With SevenNet-0 (machine-learned potential), we obtain for monoclinic Hg₃SSeTe (Cm) a bulk modulus of 39 GPa.
Calculations on rhombohedral ordered ZnSe₀.₈Te₀.₂ (R3m) with Stillinger-Weber (force field) yield a bulk modulus of 74 GPa.
With HISS, we obtain for trigonal BiPtLaO₆ (P312) a bulk modulus of 152 GPa.
With GGA-PBEsol, we obtain for hexagonal Sn₂CuNi₃ (P6/mmm) a bulk modulus of 133 GPa.
Calculations on hexagonal Cu₄Sc₃Si₂ (P6̄2m) with GGA-PBEsol yield a bulk modulus of 122 GPa.
Calculations on tetragonal Ag₂HgI₄ (silver tetraiodomercurate(II)) (P4̄2m) with GGA-PBEsol yield a bulk modulus of 16 GPa.
Calculations on monoclinic Au₃Na₂KC₆ (C2/m) with PET-OMAD-S (machine-learned potential) yield a bulk modulus of 45 GPa.
With GGA-PBEsol, we obtain for MnRh2Sn (I4/mmm) a bulk modulus of 196 GPa.
With GGA-PBEsol, we obtain for orthorhombic VMo₂NbSi₄ (Pmm2) a bulk modulus of 191 GPa.
Calculations on Ti2Ta2SeS (Imma) with rVV10 yield a bulk modulus of 68 GPa.
With GGA-PBEsol, we obtain for trigonal Al₂GaPSb₂ (P3m1) a bulk modulus of 58 GPa.
Calculations on monoclinic InB₂AlP₄ (Pm) with GGA-PBEsol yield a bulk modulus of 96 GPa.
With PET-OMat-S (machine-learned potential), we obtain for BaMgAg2 (R-3m) a bulk modulus of 33 GPa.
With GGA-PBEsol, we obtain for tetragonal NiIrYP₂ (I4̄m2) a bulk modulus of 172 GPa.
With GGA-PBEsol, we obtain for rhombohedral Mg₄S₃O₅ (R3) a bulk modulus of 95 GPa.
Calculations on monoclinic Ca₂P₂O₇ (dicalcium pyrophosphate) (C2/m) with MACE-MPA-0 (machine-learned potential) yield a bulk modulus of 88 GPa.
Calculations on monoclinic BiAuKRb (P2₁/m) with GGA-PBEsol yield a bulk modulus of 16 GPa.
Calculations on ZrTiRuN3 (P312) with PET-OMat-S (machine-learned potential) yield a bulk modulus of 250 GPa.
With GGA-PBEsol, we obtain for tetragonal AgCs₅O₂Te (P4/mmm) a bulk modulus of 20 GPa.
Calculations on rhombohedral ZnCd₃S₂Te₂ (R3m) with GGA-PBEsol yield a bulk modulus of 52 GPa.
With PET-OMat-S (machine-learned potential), we obtain for MoNi2Al3 (P4/mmm) a bulk modulus of 169 GPa.
Calculations on tetragonal ZnCuAgSiTe₄ (I4̄) with PET-MAD-S 1.6 (machine-learned potential) yield a bulk modulus of 50 GPa.
With PET-OMAD-S (machine-learned potential), we obtain for rhombohedral GaCdAsS (R3m) a bulk modulus of 61 GPa.
With PET-OMAD-S (machine-learned potential), we obtain for cubic BiIn₄P₃ (P4̄3m) a bulk modulus of 54 GPa.
With r²SCAN, we obtain for orthorhombic LaNiC₂ (lanthanum nickel dicarbide) (Amm2) a bulk modulus of 140 GPa.
Calculations on cubic ZnCuScMg (F4̄3m) with HISS yield a bulk modulus of 75 GPa.
With PET-OMat-S+D3(BJ) (machine-learned potential), we obtain for hexagonal TiK₂H₆ (P6̄2m) a bulk modulus of 42 GPa.
Calculations on rhombohedral BiSrRaAsO₆ (R3) with PET-MAD-S 1.6 (machine-learned potential) yield a bulk modulus of 132 GPa.
Calculations on KZn4Sb3 (P4/mmm) with MACE-MPA-0 (machine-learned potential) yield a bulk modulus of 25 GPa.
Calculations on HfTiTa6Si4 (Amm2) with GGA-PBEsol yield a bulk modulus of 207 GPa.
Calculations on trigonal SrZnO₂ (strontium zincate) (P3₁21) with GGA-PBEsol yield a bulk modulus of 101 GPa.
With r²SCAN, we obtain for cubic CdO (cadmium monoxide) (Pm3̄n) a bulk modulus of 86 GPa. As measured, CdO (Fm-3m) has a bulk modulus of 150 GPa (powder, high-pressure X-ray diffraction).